First-principles data

[HSE06 hybrid DFT] alpha′-Ag3In (space group Pm-3m), +1.2% uniaxial strain along [111]: theoretical band gap = 0.00 eV
[PBEsol+DMFT] Zr2IrRu3 (space group R-3m), -0.75% biaxial strain in the (0001) plane: largest lasting moment of a d shell in the paramagnet = 0.179 μB, largest instantaneous moment of a d shell = 1.561 μB, mass enhancement of the quasiparticles = 1.165
[r2SCAN0] C2N2Te3 (space group Pnma): theoretical smallest direct gap = 3.131 eV
[DFT (PBEsol)] beta-manganese pyrovanadate, -2.4% biaxial strain in the (001) plane, other dimensions held (remark: doubtful: it relaxed to a cell whose proportions differ from the given one's by over 8%): largest spin moment on one atom = 3.717 μB, energy relative to the unstrained cell = 11.61 meV/atom, mean in-plane stress, positive in tension = -6.872 GPa; vs measured: unstrained Mn2V2O7 (alpha, triclinic, P-1): ordered moment = 5.19 μB (single crystal, for Mn, 4 K, single-crystal neutron diffraction refinement)
[PBEsol+SOC] LiPrS2 (space group R-3m) (remark: doubtful: the cells may be in different spin or electronic states, so their differences needn't come from the stated change): density of states within about 0.2 eV of the Fermi level = 1.640 states/eV per atom
[BEEF-vdW] BaLi2GeSSe3 (space group P1): mean electron effective mass = 0.43 m_e
[PBEsol+DMFT] VMoFe2As4 (space group Pm): largest lasting moment of a d shell in the paramagnet = 1.459 μB, largest instantaneous moment of a d shell = 2.154 μB, mass enhancement of the quasiparticles = 2.434
[MN12-SX] Hg3ZnSe2Te2 (space group R3m): theoretical band gap = 0.00 eV
[HSE06 hybrid DFT] Ba3BiO (space group Pm-3m): theoretical band gap = 0.00 eV
[r2SCAN meta-GGA] Rh5Ni3 (space group Cmmm), on the lattice of Cu5Ni3: net magnetic moment = 0.52 μB/atom
[HSE06 hybrid DFT] Ga5Al2Sb7 (space group I-4m2), +2.4% uniaxial strain along [001]: lattice constant a = 4.318 Å, lattice constant c = 43.98 Å, density = 5.082 g/cm³, mean distance to the nearest neighbour = 2.669 Å, shortest distance from Sb to its first shell of neighbours = 2.667 Å, longest distance from Sb to its first shell of neighbours = 2.678 Å
[DFT (PBEsol)] Ba2AlNbO6 (space group Fm-3m) (remark: doubtful): mean electron effective mass = 0.96 m_e
[GLLB-SC] InAl3P4 (space group Amm2), -2% biaxial strain in the (100) plane: theoretical smallest direct gap = 2.456 eV
[MS2] Ta (tantalum) (space group Fd-3m): density of states within about 0.2 eV of the Fermi level = 1.101 states/eV per atom
[MACE-MPA-0 (machine-learned potential)] Y2TaN3O (space group Immm): volume = 13.8 Å³/atom
[optB88-vdW] Ni4Au2CuAgPb8 (space group C2/m), at 1 GPa: density of states within about 0.4 eV of the Fermi level = 0.539 states/eV per atom